Computed values

Crystal  Symmetry  Case  Functional  Remark  Result  measured
MoSSe  P-6m2  under biaxial strain of -1% in the (0001) plane  MACE-MPA-0+D3(BJ) (machine-learned potential)  without LO-TO splitting  highest zone-center phonon 481 cm-1  MoSSe (Janus 2H-type monolayer, P3m1): highest zone-centre phonon 441 cm⁻¹ (monolayer, 298 K, Raman)
ZrTiSi4  Amm2  -  CHGNet 0.3.0 (machine-learned potential)  -  volume 15.6 Å³/atom  -
clinoenstatite-type MgGeO3  -  -  DFT (PBEsol)  -  electron effective mass 0.35 m_e  -
GeGaSbTe4  I-4m2  -  DFT-LDA  -  volume 28.9 Å³/atom  -
WSSe  -  sheet, +0.75% biaxial strain in its plane  CHGNet 0.3.0 (machine-learned potential)  without LO-TO splitting  highest zone-center phonon 367 cm-1  -
InGaTe2  R-3m  -  revPBE+D3  -  density of states within about 0.2 eV of the Fermi level 0.428 states/eV per atom; mean Fermi velocity 9.141 10⁵ m/s  -
FeMnNi  Fmm2  +1% uniaxial strain along [100]  DFT (PBE)  -  longest distance from Fe to its first shell of neighbours 2.517 Å; mean transverse strain -0.329 %  -
ScInAlN3  I4mm  +2% strain applied along the [110] axis  DFT (PBEsol)  -  energy relative to the unstrained cell 3.192 meV/atom; uniaxial stress, positive in tension 4.711 GPa  -
AgCuAl  Imm2  under 6 GPa pressure  MACE-MPA-0 (machine-learned potential)  doubtful: it relaxed to a cell whose proportions differ from the given one's by over 8%  volume 14.0 Å³/atom  -
PtPd2Ni3Si3  Amm2  -  MACE-MPA-0 (machine-learned potential)  without LO-TO splitting  highest zone-center phonon 361 cm-1  -
CdZnSeTe  P3m1  -  HSE06@PBE  -  theoretical smallest direct gap 1.559 eV  -
CuSnO2  -  sheet, +1.5% biaxial strain in its plane  PET-MAD-S 1.6 (machine-learned potential)  -  energy relative to the unstrained cell 5.723 meV/atom; mean in-plane stress, positive in tension 1.652 N/m  -
ZnTe  R3m  -  DFT (r2SCAN)  -  formation energy -0.57 eV/atom  ZnTe (zincblende, F-43m): formation enthalpy -119.2 kJ/mol (298 K)
fcc Fe  Fm-3m  -  DFT (PBE)  not the ground state  magnetic moment 1.03 μB/atom  Fe (fcc, Fm-3m): saturation moment per atom 2.5 μB (film, metastable fcc, epitaxial, high-spin, lattice constant 3.65 A)
Y2Sc3Al2N7  R3m  +1% biaxial strain in the (0001) plane, other dimensions held  DFT (PBEsol)  -  energy relative to the unstrained cell 3.275 meV/atom; mean in-plane stress, positive in tension 4.820 GPa  -
chalcopyrite CuGaSe2  -  under 4 GPa pressure  SevenNet-0 (machine-learned potential)  without LO-TO splitting  highest zone-center phonon 239 cm-1  CuGaSe2 (chalcopyrite, I-42d) at ambient pressure: highest zone-centre phonon 273 cm⁻¹ (single crystal, E mode, Raman)